Calculated properties

PtCo2Pd (P3m1) by PBEsol (remark: doubtful) -> MCA energy (positive for easy-axis anisotropy) 0.184 meV/atom, magnetocrystalline anisotropy energy per unit volume (positive values favor an easy axis) 2.288 MJ/m³
orthorhombic Ga4Mn3 (No. 71) by r2SCAN (remark: doubtful: it includes the strain energy of another functional's geometry) -> formation energy from the elements -0.06 eV/atom
Al2GaTe3 (C2/m) by PET-OMAD-S+D3(BJ) (machine-learned potential) -> formation energy from the elements -0.25 eV/atom
Mg4Sc5Ni (P4/mmm), -1% uniaxial strain along [001] by r2SCAN -> ⟨ε_⊥⟩ 0.355 %
tetragonal FePt6Zn (No. 123) by LDA -> magnetic moment per atom 0.50 μ_B/atom
tetragonal AlGeO6Ta (No. 102), [001] axis strained uniaxially by +1% by PBEsol -> electron effective mass 0.70 mₑ
tetragonal F5Nb (No. 85) by LAK -> electron effective mass 3.56 mₑ
Ta2W3Ga (Cmmm) by BEEF-vdW -> density of states within about 0.2 eV of the Fermi energy 0.648 states/eV per atom
cubic SnTi3 (No. 221), same cell size and shape as Sc3Sn by rSCAN -> magnetic moment per atom 1.22 μ_B/atom
AgIr2Cu21 (P2/m) by r2SCAN -> lattice parameter a 4.406 Å, lattice constant b 10.34 Å, unit-cell parameter c 6.325 Å, volumetric mass density 10.54 g cm⁻³, ⟨d_NN⟩ 2.516 Å, angle β between the conventional lattice vectors a and c 92.48 °
trigonal Te (No. 152), [0001] axis strained uniaxially by -1.2% by HSE06 -> average volume per atom 36.5 A^3/atom [expt.: unstrained Te (P3121): volume = 34.00 Å³/atom (diffraction)]
TaNb3Pd2Si4 (Cm) by PBEsol -> average volume per atom 15.0 A^3/atom
monoclinic Ga2HfMgN4 (No. 10), same cell size and shape as MgSc2HfN4 by PBEsol -> median energy of optical transitions 5.354 eV
Zr2HfS2Se4 (P3m1) by r²SCAN+rVV10 -> median energy of optical transitions 3.566 eV
tetragonal CdPb4Se5 (No. 139) by r2SCAN -> electron effective mass 0.21 mₑ
monoclinic Ge2NiRu (No. 11) by PBEsol -> softest optical mode frequency at q = 0 (negative if unstable) 102.5 cm^-1
monoclinic GeS4Sc5Se (No. 12), biaxially strained by +2.4% in the (010) plane by MACE-MPA-0 (machine-learned potential) -> elastic strain energy 11.00 meV/atom, mean in-plane stress (negative in compression) 3.410 GPa
LuZnPO (R-3m), +1.2% uniaxial strain along [0001] by PBEsol -> average volume per atom 15.6 A^3/atom
orthorhombic Ag8In2PbSb4Sn (No. 65) by SevenNet-l3i5 (machine-learned potential) -> average volume per atom 23.6 A^3/atom
trigonal GeSeSn2Te2 (No. 156), biaxially strained by -1% in the (0001) plane by PET-MAD-S 1.6 (machine-learned potential) -> elastic strain energy 0.971 meV/atom, mean in-plane stress (negative in compression) -0.518 GPa
monoclinic HgPb5S6 (No. 12), (001) in-plane biaxial strain of +1.6%, no out-of-plane cell relaxation by HSE06 -> theoretical direct band gap 1.562 eV, elastic strain energy 4.163 meV/atom, mean in-plane stress (negative in compression) 1.644 GPa
orthorhombic ordered SnS0.75Se0.25 (No. 38), same cell size and shape as Pb4S3Se by r²SCAN+rVV10 -> ⟨d_NN⟩ 2.589 Å, mean Sn-site bond distance (CN = 5) 2.924 Å
tetragonal NbPd12Sb2Zr (No. 139) by r2SCAN -> formation energy from the elements -0.49 eV/atom
InAlWO6 (P-31c), -2.4% biaxial strain in the (11-20) plane by r2SCAN -> elastic strain energy 13.80 meV/atom, mean in-plane stress (negative in compression) -8.235 GPa